First-principles data

Crystal; Symmetry; System; Method; Remark; Result; observed
Al₂InAs₂Sb; #8; -; r2SCAN+SOC; -; calculated smallest direct gap 1.156 eV; -
RuLaBa₂O₆; #148; under uniaxial strain of +1.6% in the [11̄00] direction; WC; -; largest spin moment on one atom 1.965 μB; unstrained RuLaBa2O6 (P-1): ordered moment = 1.96 μB (powder, for Ru, neutron diffraction)
Ni₃Pd₃Co₄; #156; under uniaxial strain of -1% in the [112̄0] direction; GGA-PBEsol; -; mean transverse strain 0.296 %; -
Bi₂CoLa₄; #65; -; GGA-PBEsol; -; formation energy -0.64 eV/atom; -
α-tungstia; #130; -; GGA-PBEsol; doubtful: the cell's symmetry or starting geometry may have kept it from a lower structure; "lattice constant a 5.335 Å; lattice constant c 7.828 Å; density 6.910 g/cm³"; "a = 5.288, c = 7.863 Å (diffraction); WO3 (P21/c): density = 7.16 g/cm³ (crystalline, approximate)"
TaRhCoPt; Pmmm; +0.5% uniaxial strain along [001]; PBEsol+SOC; -; "density of states within about 0.2 eV of the Fermi level 0.541 states/eV per atom; largest spin moment on one atom 0.672 μB; largest orbital moment on one atom, in size 0.018 μB"; -
MnCuCs₂I₅Cl; #42; magnetic configuration: parallel; BEEF-vdW; -; largest spin moment on one atom 3.957 μB; -
gamma-magnesium orthogermanate; -; -; HSE; -; calculated band gap 5.28 eV; Mg2GeO4 (spinel, Fd-3m): optical gap = 5.1 eV (film, spectroscopic ellipsometry)
MnFe3; P4/mmm; -; PBEsol+DMFT; -; "largest lasting moment of a d shell in the paramagnet 1.794 μB; largest instantaneous moment of a d shell 2.598 μB"; -
In₆BAs₇; #160; -; PET-MAD-S 1.6 (machine-learned potential); without LO-TO splitting; highest zone-center phonon 616 cm-1; -
Zn₃La₂Si; #69; -; PET-OMAD-S (machine-learned potential); doubtful: it relaxed to a cell whose proportions differ from the given one's by over 8%; formation energy -0.47 eV/atom; -
Pb₃Sn₅Si₂; #44; -; r²SCAN; -; volume 33.7 Å³/atom; -
ZnWO4; P2/c; -; r²SCAN; doubtful; hole mass (harmonic mean over directions) 1.614 m_e; -
MoCo7; P-6m2; -; DFT-LDA; without LO-TO splitting; highest zone-center phonon 312 cm-1; -
NbNi7; P-6m2; -; GGA-PBEsol; -; lowest optical phonon at the zone centre (negative if imaginary) 123.1 cm⁻¹; -
NiZr₂GeSi; #12; +1.2% (001) biaxial strain; r²SCAN; -; volume 16.6 Å³/atom; -
Hf₂SrBaO₆; #123; -; GGA-PBEsol; without LO-TO splitting; highest zone-center phonon 783 cm-1; -
MgLa3O; Pm-3m; at 2 GPa; vdW-DF2; -; volume 27.8 Å³/atom; -
Pb2Cd6Se7S; Cm; on the lattice of Pb2Sn6Se7S; HSE; -; calculated band gap 1.39 eV; -
PtIrSr₂Si₂; #115; sheared by +1.8% between the [100] and [001] axes; GGA-PBEsol; -; "density of states within about 0.2 eV of the Fermi level 0.326 states/eV per atom; energy relative to the unstrained cell 0.740 meV/atom; shear stress 0.566 GPa"; -
CuTi₂Hf; #123; -; PET-OMat-S (machine-learned potential); -; formation energy -0.04 eV/atom; -
Tl2AgRhCl6; Fm-3m; -; GGA-PBEsol; -; formation energy -0.76 eV/atom; -
Co₅V₄Sb₅; #82; +2% equibiaxial strain in (100), other strain components zero; WC; doubtful; electron effective mass 1.10 m_e; -
carborundum; #156; under uniaxial strain of +2% in the [11̄00] direction; mBJ; -; "onset of strong absorption (10 per μm) 5.556 eV; reflectance at 589 nm 18.75 %; refractive index at 589 nm 2.528; extinction coefficient at 589 nm 0.000; refractive index at 193 nm 3.894; extinction coefficient at 193 nm 0.755"; unstrained SiC (phase not stated): refractive index = 2.67 (infrared)
C20H18; C2; -; r2SCAN+D4; -; formation energy -0.05 eV/atom; -
Al₃CuAg₂; #156; -; PBEsol+SOC; doubtful; density of states within about 0.2 eV of the Fermi level 0.252 states/eV per atom; -
CuAg₄Cl₅; #160; -; GGA-PBEsol; -; formation energy -0.39 eV/atom; -
Al₄InPAs₄; #44; -; r2SCAN-L; -; calculated band gap 1.57 eV; -
Hg₄PbS₃Se₂; #44; -; r²SCAN; -; formation energy -0.26 eV/atom; -
Cu₃Ag₃Co₂; #38; -; HSE03; -; magnetic moment 0.53 μB/atom; -
AgRu₅Nb₄; #12; -; GGA-PBEsol; -; density of states within about 0.2 eV of the Fermi level 0.628 states/eV per atom; -
Ag₃RhCa₄; #166; -; PET-MAD-S 1.6 (machine-learned potential); -; formation energy -0.31 eV/atom; -